Simulation summary

Na2BaSrP2 [P-4m2] by r2SCAN → hole mass (harmonic mean over directions) 1.211 m_e
trigonal Al4AsN3 [#156] by PBEsol → calculated band gap 0.00 eV
tetragonal Nb4N5 [#87], -1.6% biaxial strain in the (001) plane by PET-MAD-S 1.6 (machine-learned potential) (remark: without LO-TO splitting) → highest zone-center phonon frequency 631 cm-1
monoclinic NbOCl2Br [#12], at 4 GPa by DD-r2SCANH → calculated smallest direct gap 3.611 eV
AlGe2Sb [I-42d] by r2SCAN → lowest optical phonon at the zone centre (negative if imaginary) 67.62 cm⁻¹
orthorhombic BaLu2O4 [#63] by HSE06 → lattice constant a 3.367 Å, lattice constant b 11.11 Å, lattice constant c 11.29 Å, density 8.673 g/cm³, mean distance to the nearest neighbour 2.274 Å, mean distance from Ba to its 6 nearest neighbours 2.707 Å
tetragonal BaSr3Zn2 [#99], -1% uniaxial strain along [001] by r2SCAN → density of states within about 0.2 eV of the Fermi level 0.832 states/eV per atom, energy relative to the unstrained cell 0.352 meV/atom, uniaxial stress, positive in tension -0.317 GPa
tetragonal KLiO [#139] by r2SCAN → mean electron effective mass 0.52 m_e
Rb2ThAu2S4 [C2/m] by r2SCAN → volume 26.9 Å³/atom
hexagonal Ru2Cu [#187] by r2SCAN → volume 13.2 Å³/atom
monoclinic SnCl3 [#12], at 2 GPa by rVV10 (remark: doubtful: the cells may differ in a second way, such as a distortion that only some of them made, so their differences needn't come from the stated change; without LO-TO splitting) → highest zone-center phonon frequency 361 cm-1
VMnAl2 [F-43m] by PBEsol → calculated smallest direct gap 0.561 eV
Al2PAs [R3m], +1.5% biaxial strain in the (0001) plane by GFN1-xTB (tight binding) → volume 21.9 Å³/atom
rhombohedral Ga4AlN2P3 [#160] by PET-MAD-S 1.6 (machine-learned potential) → formation energy -0.40 eV/atom
L12 NbZn3 by HSE06 → volume 15.1 Å³/atom; vs experimental value: volume 15.22 Å³/atom (diffraction)
Ni3TeO6-type ScSbMn2O6 by HSE06 (remark: not the ground state) → largest spin moment on one atom 4.387 μB; vs experimental value: ordered moment 4.62 μB (for Mn, 4 K, neutron powder diffraction)
orthorhombic TiV2C2 [#71] by vdW-DF3-opt2 → volume 11.0 Å³/atom
Mg2Cd3S5 [R3m] by PBEsol → lowest optical phonon at the zone centre (negative if imaginary) 30.16 cm⁻¹, mean electronic relative permittivity 5.324, long-wavelength refractive index (mean over directions) 2.307, birefringence (extraordinary less ordinary index) -0.026
rhombohedral SrAl2P2 [#166] by HSE06 → density 2.974 g/cm³, mean distance to the nearest neighbour 2.572 Å, lattice constant a 3.904 Å, lattice constant c 25.84 Å, mean distance from the Al site to its 4 nearest neighbours 2.481 Å
tetragonal SrNiSi [#129], +1% biaxial strain in the (001) plane, other dimensions held by HSE06 → calculated band gap 0.00 eV
monoclinic Sn2HfSiO8 [#12] by LDA (remark: doubtful: it includes the strain energy of another functional's geometry) → formation energy -2.65 eV/atom
tetragonal MoGaSb [#107] by r2SCAN+D3(BJ)+SOC → volume 16.9 Å³/atom
monoclinic Tl2Pb2S3 [#12], +1% biaxial strain in the (001) plane by HSE06 → calculated smallest direct gap 1.312 eV
hexagonal Mg7Zn [#187] by BEEF-vdW (remark: doubtful: the k-mesh, or the interpolation on it, may be too coarse) → density of states within about 0.2 eV of the Fermi level 0.326 states/eV per atom
monoclinic HfZr2GeO8 [#10], on the lattice of HfTi2GeO8 by PBEsol → calculated smallest direct gap 2.938 eV
IrPt [R-3m], on the lattice of IrRh by r2SCAN → density of states within about 0.2 eV of the Fermi level 1.214 states/eV per atom, mean Fermi velocity 5.237 10⁵ m/s
cubic Ti4Pt4SnSi3 [#215] by PET-OMAD-S (machine-learned potential) → formation energy -0.93 eV/atom
BeCdGe2As4 [I-42m], on the lattice of BeZnGe2As4 by r2SCAN → lowest optical phonon at the zone centre (negative if imaginary) 60.58 cm⁻¹
cubic BAs [F-43m] by PBEsol → volume 13.6 Å³/atom; vs experimental value: volume 13.63 Å³/atom (diffraction)
orthorhombic VRu3O8 [#71] by PET-OMat-S (machine-learned potential) → volume 10.7 Å³/atom
tetragonal PtS [#131] by r2SCAN → volume 18.7 Å³/atom; vs experimental value: volume 18.36 Å³/atom (diffraction)
orthorhombic Zr2CN [#51] by PBEsol → formation energy -1.33 eV/atom